Computed values

trigonal HfTaV in #156; r²SCAN; calculated band gap: 0.00 eV
TaW2 in P21/m; HSE06; calculated band gap: 0.00 eV
FrCrSe₂, (112̄0)-oriented film, with a thickness of about 8 Å, orientation given in the ordered crystal's own axes; HISS; calculated band gap: 1.45 eV
(0001)-oriented hexagonal Co₃PtNi₃ surface in #176, t_film = 6.1 Å; HSE06; calculated band gap: 0.00 eV
ZrSnS2Se2 in C2/m; rVV10; calculated band gap: 0.00 eV
Sr2Cu3Al6 in P-62m, (10-10) surface, 6.7 Å film; PBEsol; calculated band gap: 0.00 eV
Y4CuIn in P21/m, (110) surface, 8.3 Å film; PBEsol; calculated band gap: 0.00 eV
(100)-oriented orthorhombic Cd₂STe surface in #31, t_film = 13.1 Å; HSE06; calculated band gap: 2.19 eV
(001)-oriented orthorhombic RbSrCl₃ surface in #62, t_film = 7.6 Å; HSE06; calculated band gap: 5.81 eV
(110)-oriented tetragonal Ni₃Fe surface in #123, t_film = 3.5 Å; r²SCAN; calculated band gap: 0.00 eV
trigonal HfP₂O₆F₂ in #164, freestanding sheet, 3L; r2SCAN+D3(BJ); calculated band gap: 5.53 eV
2H-CdI2 in P-3m1, sheet, 3 layers; LDA; calculated band gap: 2.17 eV; vs lab value: CdI2 (P-3m1): band gap 3.48 eV (an indirect gap, at 77 K, by optical absorption, on a single crystal)